Simulation summary

At the DFT (PBE) level, molybdenum trioxide (#40) (on the lattice of CrO3) shows a hole conductivity effective mass (directional harmonic mean) of 2.043 m0.
At the HSE06@PBE level, GeSiN₂O (#4) shows a calculated electronic band gap of 5.37 eV.
At the DFT (PBE) level, Y₃Co₂Si₂ (#57) shows a magnetization M of 0.00 μB/atom.
Experimentally, unstrained Zn2As2O7 (C2/c) has a volume of 12.13 Å³/atom (240 K, diffraction). At the CHGNet 0.3.0 (machine-learned potential) level, zinc pyroarsenate (#12) (+2% uniaxial strain along [010]) shows a cell volume per atom of 12.5 Å^3/atom.
At the HSE06@PBE level, LaY₅Ta₂O₁₄ (#12) shows a calculated electronic band gap of 5.41 eV.
At the DFT (PBE) level, ordered AlP₀.₂₅As₀.₇₅ (#156) shows a hole conductivity effective mass (directional harmonic mean) of 0.304 m0, a shear modulus (VRH average) of 40.21 GPa, a Hill Young's modulus EH of 101.4 GPa, a C11 of 130.1 GPa and a C12 of 47.69 GPa.
At the Stillinger-Weber (force field) level, ordered Cd₀.₅Hg₀.₅S (#156) shows a shear modulus (VRH average) of 32.36 GPa, a Hill Young's modulus EH of 83.21 GPa, a C11 of 110.1 GPa, a C12 of 43.61 GPa, a C13 of 39.87 GPa and a C33 of 115.4 GPa.
Experimentally, unstrained ZrO2 (monoclinic, P21/c) has a smallest direct gap of 5.3 eV (electron energy loss spectroscopy). According to DFT (PBE), ferroelectric orthorhombic zirconia (+1.2% uniaxial strain along [001]) has a calculated direct band gap of 3.991 eV.
At the DFT (PBE) level, In₂Ga₂SeTe₃ (#42) shows a lowest zone-centre optic mode frequency (negative when imaginary) of -39.20 cm^-1.
According to rVV10, GeSb₂S₄ (#160) (+1% uniaxial strain along [0001]) (remark: doubtful: the gap is so narrow that the bands may be inverted) has an average electron effective mass of 1.14 m0.
According to PET-OMat-S (machine-learned potential), Li₆CTe (#187) has a cell volume per atom of 15.5 Å^3/atom.
According to DFT (PBE), BaSrTi2O6 (Pm) (+2.4% biaxial strain in the (001) plane) has a cell parameter a of 4.138 Å, a b of 4.054 Å, a c-axis lattice parameter of 7.843 Å, a ρ_calc of 5.259 g/cc, a mean NN distance of 2.079 Å and a smallest first-neighbour distance of barium of 2.820 Å.